DFT-PBEsol gives Al₂ReMo₂Si₄ (space group #21) an average volume per atom of 14 Å³/atom.

DFT-r2SCAN predicts that δ′-Al₃Li (space group #221) has an average volume per atom of 16 Å³/atom.

r²SCAN+rVV10 gives Si2H2Te (space group P21/m) an average volume per atom of 21 Å³/atom.

r²SCAN+rVV10 predicts that PbAgCl₃ (space group #161) has an average volume per atom of 27 Å³/atom.

DFT-r2SCAN predicts that SrCO₃ (space group #186) has an average volume per atom of 13 Å³/atom. When SrCO3 (Pnma) is measured, the volume is 12.76 Å³/atom (diffraction).

r²SCAN+rVV10 gives tetragonal SrCsCl₃ an average volume per atom of 35 Å³/atom.

DFT-r2SCAN predicts that NaMgAs (space group P4/nmm) has an average volume per atom of 23 Å³/atom. Experiment gives NaMgAs (P4/nmm) a volume of 23.18 Å³/atom (diffraction).

r²SCAN+D4 gives IrTaGe (space group #216) an average volume per atom of 18 Å³/atom.

DFT-r2SCAN gives U2NiGa6 (space group Fm-3m) an average volume per atom of 18 Å³/atom.

DFT-r2SCAN predicts that K₂W₃O₁₂Te (space group #14) has an average volume per atom of 15 Å³/atom. Experimentally, it has a volume of 15.08 Å³/atom (diffraction).

r²SCAN+rVV10 gives BiPb₂NaTe₄ (space group #1) an average volume per atom of 33 Å³/atom.

DFT-r2SCAN predicts that Ru₂Y₃Si₃ (space group #63) has an average volume per atom of 19 Å³/atom.

DFT-r2SCAN gives YNi5 (space group P6/mmm) an average volume per atom of 13 Å³/atom. Measurements on it find a volume of 13.65 Å³/atom (diffraction).

DFT-r2SCAN predicts that YLa₃Sb₂ (space group #115) has an average volume per atom of 33 Å³/atom.

r²SCAN+D4 gives Ga₂PSCl (space group #156) an average volume per atom of 22 Å³/atom.

r²SCAN+rVV10 predicts that NaKTe (space group #129) has an average volume per atom of 34 Å³/atom. As measured, NaKTe (Pnma) has a volume of 33.78 Å³/atom (diffraction).

r²SCAN+rVV10 gives Bi₂LaS₄Br (space group #12) an average volume per atom of 26 Å³/atom.

DFT-r2SCAN predicts that AgLiGe₂Te₃ (space group #8) has an average volume per atom of 26 Å³/atom.

r²SCAN+rVV10 predicts that AgK₄Br₅ (space group #87) has an average volume per atom of 32 Å³/atom.

DFT-r2SCAN predicts that AlGaCa (space group #62) has an average volume per atom of 21 Å³/atom.

DFT-r2SCAN predicts that Au₃Ag₂Ca (space group #191) has an average volume per atom of 21 Å³/atom.

r²SCAN+D4 predicts that GeO₅S (space group #15) has an average volume per atom of 11 Å³/atom.

rev-vdW-DF2 predicts that tetragonal SnF₂ has an average volume per atom of 18 Å³/atom. Measurements on SnF2 (P212121) find a volume of 18.11 Å³/atom (diffraction).

DFT-r2SCAN gives TiLaSbO₆ (space group #149) an average volume per atom of 14 Å³/atom.

DFT-r2SCAN gives WTaCa₂N₄ (space group #187) an average volume per atom of 12 Å³/atom.

r²SCAN+rVV10 gives CrLiSe₂ (space group #141) an average volume per atom of 18 Å³/atom.

DFT-r2SCAN gives Sn₃IrRh₂ (space group #38) an average volume per atom of 20 Å³/atom.

DFT-r2SCAN gives TlZr₃N (space group #221) an average volume per atom of 18 Å³/atom.

DFT-r2SCAN predicts that AgI₂O₅F (space group #7) has an average volume per atom of 17 Å³/atom.

r²SCAN+rVV10 gives MgPbAg₂Se₄ (space group #82) an average volume per atom of 28 Å³/atom.

r²SCAN+D4 gives Al₂CF₂ (space group #160) an average volume per atom of 12 Å³/atom.

DFT-r2SCAN gives Ra2YBiO6 (space group Fm-3m) an average volume per atom of 16 Å³/atom.